First-principles data

DFT (PBEsol) gives wurtzite LiF in P63mc (+2% biaxial strain in the (0001) plane, other dimensions held) a total (electronic + ionic) dielectric constant of 4.7. Experimentally, unstrained LiF (Fm-3m) has a static permittivity of 9.01.
SevenNet-l3i5 (machine-learned potential) gives monoclinic W<sub>2</sub>Mo<sub>5</sub> in C2/m, monoclinic (uniaxially strained by -1% along [001]) an E(ε) − E(0) of 0.780 meV/atom and a uniaxial stress (tension positive) of -1.559 GPa.
DFT (PBEsol) predicts that trigonal TaSiGe<sub>2</sub> in P3m1, trigonal has an atomic volume of 22.4 Å³ per atom.
DFT (PBEsol) gives monoclinic SnGe<sub>2</sub>SiO<sub>8</sub> in Pm, monoclinic (uniaxially strained by -1.5% along [010]) a unit cell dimension a of 4.461 angstrom, a b of 2.879 angstrom, a unit-cell parameter c of 9.006 angstrom, a density ρ of 6.031 g cm⁻³, a nearest-neighbor distance averaged over all atoms of 1.861 angstrom and a shortest center-to-vertex distance in the Si coordination polyhedron of 1.779 angstrom.
r2SCAN meta-GGA gives orthorhombic Cr<sub>2</sub>AlB<sub>2</sub> in Cmmm, orthorhombic (+1% equibiaxial strain in (100)) a density of states within about 0.2 eV of the Fermi energy of 0.519 states/eV per atom, an E(ε) − E(0) of 3.043 meV/atom and a mean in-plane stress σ<sub>∥</sub> (positive = tensile) of 5.232 GPa.
r2SCAN meta-GGA predicts that rhombohedral SnP<sub>3</sub> (tin triphosphide) in R-3m, rhombohedral (uniaxially strained by +4.5% along [0001]) has a density of states within about 0.2 eV of the Fermi energy of 0.207 states/eV per atom, an E(ε) − E(0) of 4.664 meV/atom and a uniaxial stress (tension positive) of 1.365 GPa.
PET-OMat-S (machine-learned potential) predicts that LaAgOS in P3m1 (+1.6% biaxial strain in the (0001) plane, other dimensions held) (remark: without LO-TO splitting) has a highest-frequency Γ mode without LO–TO splitting of 242 cm-1.
WC predicts that AlAs (aluminium arsenide) (uniaxial strain ∥ [111]: +1.5%, transverse dimensions constant) has a calculated band-gap energy of 1.32 eV. As measured, unstrained AlAs (zinc blende, F-43m) has a band gap of 2.1 eV (photoresponse of surface barrier contact).
DFT (PBEsol) gives orthorhombic MoWO<sub>5</sub> in Amm2, orthorhombic (in the unit cell of TiWO<sub>5</sub>) a density of states within about 0.2 eV of the Fermi energy of 0.435 states/eV per atom.
GW (G0W0@PBE) predicts that orthorhombic InGa<sub>2</sub>PAs<sub>2</sub> in Imm2, orthorhombic has a calculated smallest direct gap of 1.201 eV.
DFT (PBE) gives tetragonal RuFe<sub>2</sub>Pd in P4/mmm, tetragonal (-2.4% equibiaxial strain in (001)) (remark: doubtful) a strain perpendicular to the (001) plane of 3.958 %.
DFT (PBE) gives rhombohedral In<sub>3</sub>GaO<sub>6</sub> in R3, rhombohedral a density ρ of 6.851 g cm⁻³, a nearest-neighbor distance averaged over all atoms of 2.073 angstrom, a unit cell dimension a of 5.449 angstrom, a unit-cell parameter c of 14.43 angstrom and a ⟨d⟩ from the Ga site to its 6 NNs of 2.052 angstrom.